First-principles data

Formula  Space group  System  Method  Remark  Result  observed
GeSi3C3Sn  Cm  Si_{Ge}⁰, pure-element reservoirs, 32-atom supercell  PET-OMat-S (machine-learned potential)  -  ΔEf -0.20 eV  -
AlBN2  P3m1  (11-20) surface, 7.1 Å thick film  PBEsol+D3(BJ)  -  E_vac − E_CBM 2.54 eV  -
ZrTi2N3  I4/mmm  Mo substituting for Ti, 1 in 10  DFT-r2SCAN  -  lattice parameter a 3.101 angstrom; unit-cell edge length c 13.13 angstrom; average distance from the dopant site to its 6 nearest neighbors 2.251 angstrom; ΔV/V (per-atom volumes) 0.272 %  -
ordered Ge0.8Si0.2  C2/m  (001) surface, 8.5 Å film with H-terminated surfaces  HSE06@PBE  -  IP 5.21 eV  -
ordered InAs0.25P0.25Sb0.5  Pm  -  DFT-PBE  doubtful  elastic Debye temperature θD 218.6 K  -
ordered Hf0.5Zr0.5GeO4  I-4  Si_{Ge} (site 2 of 2), on 1 of 4 sublattice sites  DFT-PBEsol  -  lattice parameter a 4.828 angstrom; unit-cell edge length c 10.49 angstrom; average distance from the dopant site to its 4 nearest neighbors 1.673 angstrom; ΔV/V (per-atom volumes) -1.449 %  -
HfZrS3Se  P3m1  P substituting for Se, 1 in 4  DFT-PBEsol  doubtful: it includes the strain energy of another functional's geometry  substitutional energy 2.09 eV  -
IrPtO4  Cmmm  N_{O} (next to 1 Ir and 2 Pt), on 1 of 16 sublattice sites  DFT (LDA)  -  average DOS within approximately ±0.4 eV of the Fermi level 0.524 states/eV per atom  -
ordered AlSe0.5S0.5  P3m1  2D sheet, 1-layer slab  r²SCAN+D3(BJ)  doubtful: it includes the strain energy of another functional's geometry  ΔHf -0.88 eV per atom  -
B2 RuAl  -  -  PET-OMAD-S (machine-learned potential)  -  cell volume per atom 13.2 A^3/atom  volume = 13.39 Å³/atom (diffraction)
Ti2RuAl  P4/mmm  -  MACE-MPA-0 (machine-learned potential)  -  ΔHf -0.52 eV per atom  -
ordered In0.5Ga0.5N  Pmc2_1  (010) surface, 11.7 Å thick film  DFT-PBE  -  E_vac − E_CBM 4.29 eV  -
Cu  -  film with its surfaces parallel to the (0001) planes, thickness ≈ 8 Å  DFT-PBEsol  -  lattice parameter a 2.523 angstrom; mean distance to the closest neighbouring atom 2.506 angstrom; out-of-plane distance between the outermost atoms 6.129 angstrom  -
PbSnSeTe  R3m  (11-20) surface, 4.4 Å thick film  DFT-PBEsol  -  IP 4.66 eV  -
VPtSi  F-43m  Al substituting for Si, 12.5% Al  DFT-PBEsol  -  lattice parameter a 5.766 angstrom; average distance from the dopant site to its 4 nearest neighbors 2.537 angstrom; ΔV/V (per-atom volumes) 0.364 %  -
ordered Cd0.5Hg0.25Zn0.25S  P3m1  -  HSE06@PBE  -  calculated largest energy gap near the Fermi level 1.626 eV; calculated HOMO-LUMO energy gap ΔEHL 1.626 eV  -